First-principles data

At the LDA level, SnGe in P63/mmc shows an atomic volume of 23 Å3/atom.
According to SCAN, GeSn7 in P-43m (-0.8% uniaxial strain along [110]) has an atomic volume of 33 Å3/atom.
According to PBEsol, antiferrodistortive strontium titanate has an atomic volume of 12 Å3/atom. In experiments on it, the volume is 11.84 Å³/atom (diffraction).
According to PBE+D3(BJ), CuPt-ordered InAlP2 has an atomic volume of 23 Å3/atom.
At the LDA level, 6H-silicon carbide (initialized in the P63mc phase) shows an atomic volume of 10 Å3/atom. As measured, it has a volume of 10.36 Å³/atom (6-layer polytype, diffraction).
According to MACE-MPA-0+D3(BJ) (machine-learned potential), titanium dioxide (TiO2) in P42/nmc has an atomic volume of 10 Å3/atom. As measured, TiO2 (P42/mnm) has a volume of 10.41 Å³/atom (diffraction).
At the PBE level, Pb2MoWO8 in I-4 (under uniaxial strain of -1% in the [110] direction) shows an atomic volume of 16 Å3/atom.
At the r2SCAN level, Na2PdC2 in P-3m1 (at 2.5 GPa) shows an atomic volume of 17 Å3/atom.
At the CHGNet 0.3.0 (machine-learned potential) level, AsFeO3 in R3m shows an atomic volume of 14 Å3/atom.
At the PET-OMat-S (machine-learned potential) level, hcp gold in P63/mmc ((11-20) in-plane biaxial strain of +0.8%) shows an atomic volume of 18 Å3/atom. Measurements on unstrained Au (P63/mmc) find a volume of 17.77 Å³/atom (diffraction).
At the PBEsol level, Cd4SeTe3 in Pmm2 ((100) in-plane biaxial strain of -3%) shows an atomic volume of 32 Å3/atom.
At the MACE-MPA-0 (machine-learned potential) level, Cs2AgCoF6 in Fm-3m shows an atomic volume of 18 Å3/atom.